DFT results

SSeZn2 (Pmc21, orthorhombic) by PW91 → volume 22.2 Å³/atom
Ba3N4O9Si6 (P3, trigonal), neutral V(O) defect (site 1 of 3), 44-atom simulation cell by DFT-PBEsol → mean outward shift of the defect site's first shell of neighbours -0.196 Å, largest shift of a host atom 0.340 Å
tetrataenite (FeNi), (110)-oriented surface, 7.0 Å thick by DFT-PBEsol → surface energy 2.76 J/m2
GeO4Si(100) (Pmn21, orthorhombic), 8.3 Å thick by DFT-PBEsol → surface energy 2.26 J/m2
V2CP MAX phase (P63/mmc), (11-20) surface, 7.6 Å film by DFT-PBEsol → work function 4.48 eV
α-tin(II) selenide (Pnma, orthorhombic), sheet, 1-layer slab by optB86b-vdW → calculated smallest direct gap 0.886 eV [experiment: bulk SnSe (orthorhombic (GeS-type, Pnma)): smallest direct gap 1.07 eV (single crystal, 20 K, photoreflectance)]
Cd2ClP(11-20) (R3m, rhombohedral), 8.6 Å thick by r2SCAN+D4 → electron affinity 4.21 eV
CGe2Sn2(010) (Cm, monoclinic), 3.9 Å thick by DFT-PBE → surface energy 0.36 J/m2
Ge3Pb(11-20) (P3m1, trigonal), 6.3 Å thick by DFT-PBEsol → work function 4.78 eV
CoNi3Si4 (Pm), neutral Si-on-Ni antisite (site 3 of 3), 32-atom cell by DFT-PBEsol → mean outward shift of the defect site's first shell of neighbours 0.041 Å, largest shift of a host atom 0.202 Å
GeHfO4 (P63mc, hexagonal), H(O) defect (site 1 of 2), sublattice concentration 1/24 by DFT (LDA) → calculated widest gap near the Fermi level 3.132 eV, calculated gap between filled and empty levels 0.488 eV
InGaSe2 (P-3m1) by PBE+D3(BJ) (remark: without LO-TO splitting) → highest zone-center phonon 264 cm-1
CaF2 (Fm-3m), (111) surface, 12.7 Å film by HSE06@PBE → calculated band gap 8.67 eV [experiment: bulk CaF2 (Fm-3m): band gap 12.0 eV]
HfSe4Ta (C2/m, monoclinic), sheet, number of layers: 2 by DFT (LDA) → work function 5.13 eV
NiAl4 (R-3m), (10-11) surface, 4.9 Å film by DFT-PBE → mean distance to the nearest neighbour 2.478 Å, distance between the film's outermost nuclei 4.165 Å, shortest distance between two atoms 2.362 Å
CSi4Sn (Cm, monoclinic) by PET-OMat-S (machine-learned potential) → bulk modulus 73 GPa